## SMoO6, sheet
PBE results
energy of formation: -1.04 eV/atom

## rhombohedral Bi<sub>4</sub>Te<sub>2</sub>Se [R-3m, #166], +0.8% strain applied along the [1-100] axis
PET-OMAD-S+D3(BJ) (machine-learned potential) results
remark: without LO-TO splitting
top optical phonon: 136 cm-1

## rhombohedral Mn<sub>2</sub>OS [R-3m, #166]
SCAN results
net moment: 0.00 μB/atom

## cubic perovskite KTaO<sub>3</sub>
SCAN results
computed smallest direct gap: 3.238 eV
experiment: smallest direct gap = 4.35 eV (single crystal, spectroscopic ellipsometry)

## tetragonal CaHfO<sub>2</sub>S [P4/mmm, #123], pressure: 6 GPa
PBE results
volume: 16.3 Å³/atom

## fluorite-type LuH<sub>2</sub> [Fm-3m, #225], under biaxial strain of -1% in the (111) plane
PBEsol results
remark: without LO-TO splitting
top optical phonon: 1228 cm-1
experiment: unstrained LuH2 (Fm-3m): highest zone-centre phonon = 1200 cm⁻¹ (powder, Raman spectroscopy)

## tetragonal NdFeSn<sub>4</sub> [I4/mcm, #140]
PBE results
lattice constant a: 6.593 Å
lattice constant c: 13.77 Å

## monoclinic CdSnO<sub>3</sub> [C2/m, #12]
PBEsol results
remark: doubtful
hole mass (harmonic mean over directions): 2.160 m_e

## L11 CoPt
PBEsol results
energy of formation: -0.02 eV/atom
experiment: CoPt (P4/mmm): formation enthalpy = -25 kJ/mol (thermochemical compilation)

## beta-Cu<sub>2</sub>P<sub>2</sub>O<sub>7</sub>, pressure: 6 GPa
PBEsol results
net moment: 0.17 μB/atom

## rhombohedral Sr<sub>3</sub>MgPtO<sub>6</sub> [R-3c, #167]
PBE results
computed smallest direct gap: 2.603 eV

## trigonal Ti<sub>3</sub>Mo<sub>2</sub>Cu<sub>5</sub> [P3m1, #156]
PET-OMat-S (machine-learned potential) results
remark: without LO-TO splitting
top optical phonon: 266 cm-1